Computed values

| Formula | Symmetry | Case | Method | Remark | Static k value | measured |
|---|---|---|---|---|---|---|
| Li2PtO3 | C2/m | - | GGA-PBEsol | - | 19.2 | - |
| Mg2CdZnO4 (magnesium cadmium zinc oxide) | #8 | -0.5% biaxial strain in the (001) plane | r²SCAN | - | 7.6 | - |
| Ba2LaNbO6 (barium lanthanum niobium oxide) | #148 | - | GGA-PBEsol | - | 72.2 | Ba2LaNbO6 (C2/m): static permittivity 45 (Hakki-Coleman resonator) |
| Ga3AlO6 (gallium aluminum oxide) | #148 | - | GGA-PBEsol | - | 14.1 | - |
| aluminum niobate | #13 | +2% biaxial strain in the (100) plane | r²SCAN | - | 25.0 | unstrained AlNbO4 (C2/m): static permittivity 12 (ceramic, microwave frequency) |
| Rb4KH5 | R-3m | -3% biaxial strain in the (0001) plane, other dimensions held | GGA-PBEsol | - | 7.6 | - |
| ilmenite-type magnesium metagermanate | - | - | r²SCAN | - | 10.2 | MgGeO3 (Pbca): static permittivity 6.8 (polycrystal, microwave dielectric measurement) |
| Ba2AgAuO4 | C2/m | - | GGA-PBEsol | doubtful | 18.6 | - |
| Zr3TiO8 | P-43m | +0.8% biaxial strain in the (001) plane | GGA-PBEsol | - | 31.6 | - |
| Y2ScInN4 | Pmmm | - | GGA-PBEsol | doubtful | 175.6 | - |
| Bi2AlO4F | #12 | - | GGA-PBEsol | - | 33.5 | - |
| YWN3 (yttrium tungsten nitride) | #161 | at 5 GPa | r²SCAN | - | 70.0 | - |